Calculated properties

## fcc Ni
SCAN results
total magnetic moment per atom: 0.8 μB per atom
observed: saturation moment per atom 0.62 μB (experimental value quoted from the CRC Handbook)

## hexagonal close-packed Cd
DFT-LDA results
wavenumber of the lowest-lying optical phonon at the Brillouin zone centre (negative if imaginary): 53.68 1/cm

## Ti<sub>3</sub>N<sub>2</sub>P<sub>2</sub> (space group P2<sub>1</sub>/m)
r2SCAN+rVV10 results
density of states N(E) averaged over approximately E<sub>F</sub> ± 0.4 eV: 0.172 states/eV per atom

## ordered Ge<sub>0.1</sub>Si<sub>0.9</sub> (space group R3m), -1% uniaxial strain along [1-100]
GFN1-xTB (tight binding) results
computed bandgap: 0.3 eV